Computed values

Within r2SCANh, SrB6 (space group Pm-3m) is found to have a volume of 10.5 Å³ per atom.

cubic ZnSe was studied in BLYP, where its ion-clamped dielectric constant equals 7.72. As measured, it has an electronic permittivity of 5.9.

C15 LaPt2 was studied in HSE06+D3, where its magnetic moment equals 0.00 μB per atom.

Within HSE, zircon-type LuVO4 (space group I41/amd) is found to have a length of lattice vector a of 7.035 angstrom and a length of lattice vector c of 6.210 angstrom. In the lab, it shows a = 7.027, c = 6.231 Å (295 K, powder XRD).

La2Zr2O7 (space group Fd-3m) was studied in MS2, where its length of lattice vector a equals 10.777 angstrom. In the lab, it shows a = 10.795 Å (powder XRD at ambient conditions).

Within r2SCAN0, Bi3(TeO6)(BO3) (space group P63) (with r2SCAN cell and atomic positions) is found to have a calculated Eg^dir of 5.15 eV.

Within HSE06+D3, AlB2-type ZrB2 is found to have a second-order elastic constant C33 of 501 GPa, a second-order elastic constant C44 of 300 GPa and a second-order elastic constant C66 of 298 GPa. When it is measured, the C33 is 436 GPa (single crystal, 300 K, rectangular parallelepiped resonance), the C44 is 248 GPa (hexagonal) and the C66 is 255.4 GPa (single crystal, 300 K, rectangular parallelepiped resonance).

hexagonal Mn5Si3 (space group P63/mcm) was studied in vdW-DF-cx, where its local spin moment on Mn equals 2.29 μ_B. In the lab, it shows an ordered moment of 2.3 μB (for Mn, the largest of the sites' moments).

Within PBE0, baghdadite (Ca3ZrSi2O9) is found to have a static k value of 11.5. Experimentally, it has a static permittivity of 10.6 (cuspidine, ceramic, microwave frequency).

KI (space group Fm-3m) was studied in B3LYP, where its transverse optical phonon frequency at the Γ point equals 83.2 cm-1. When it is measured, the zone-centre TO phonon is 101 cm⁻¹ (rock-salt, single crystal, from assignment of second-order Raman spectra).

Within r2SCAN+rVV10, corrected for spin-orbit coupling, Ta5Ge3 (space group I4/mcm) is found to have an E_form of -0.45 eV atom⁻¹.

Within vdW-DF3-opt2, cubic TiBr4 is found to have a volume of 33.5 Å³ per atom. In the lab, it shows a volume of 35.67 Å³/atom (diffraction).

Ba3Zr2S7 (space group P42/mnm) was studied in LDA, where its calculated band-gap energy equals 0.64 eV. When it is measured, the band gap is 1.28 eV (single crystal, 295 K, photoluminescence peak).

KSb (space group P21/c) was studied in GGA-PBE, where its volume equals 39.6 Å³ per atom. Experimentally, it has a volume of 37.95 Å³/atom (diffraction).

zincblende AlP (space group F-43m) was studied in r²SCAN, where its vT equals 4.70 km/s and its θ_Debye equals 564 K. In the lab, it shows a Debye temperature of 687 K (300 K).

K4Nb6O17 (space group Pna21) was studied in LAK, where its volume equals 15.7 Å³ per atom. Measurements on it find a volume of 15.55 Å³/atom (diffraction).

LiNO3 (space group R-3c) was studied in PBE0, where its E_form equals -0.95 eV atom⁻¹. As measured, it has a formation enthalpy of -482.9 kJ/mol, or -1.001 eV/atom (298.15 K, National Bureau of Standards evaluation of thermochemical measurements).

Bi2Ga4O9 (space group Pbam) was studied in HSE, where its calculated band-gap energy equals 4.32 eV. In experiments on it, the band gap is 2.75 eV (powder).

Within r2SCAN with independent particles and HSE06's gap, hexagonal perovskite Ba5Nb4O15 (with r2SCAN cell and atomic positions) is found to have an ion-clamped dielectric constant of 4.54.

wolframite-type MgMoO4 (space group P2/c) was studied in HSEsol, where its length of lattice vector a equals 4.661 angstrom, its lattice constant b equals 5.640 angstrom, its length of lattice vector c equals 4.839 angstrom and its interaxial angle β equals 90.13 deg.

Within LDA, K4Ge(P2S6)2 (space group C2/c) is found to have a calculated band-gap energy of 1.88 eV. In the lab, K4Ge(P2S6)2 (monoclinic) shows a band gap of 3.0 eV (single crystal).

HfAu (space group P4/nmm) was studied in r2SCAN-L, where its volume equals 19.6 Å³ per atom.

Within QSGW with the vertex, orthorhombic Ta3N5 (with r2SCAN cell and atomic positions) is found to have a calculated Eg^dir of 2.80 eV.

Within rev-vdW-DF2, gamma′-Fe4N is found to have a local spin moment on Fe of 2.96 μ_B. In experiments on Fe4N (Pm-3m), the ordered moment is 2.01 μB (E2_1 cubic, for Fe, 3c site).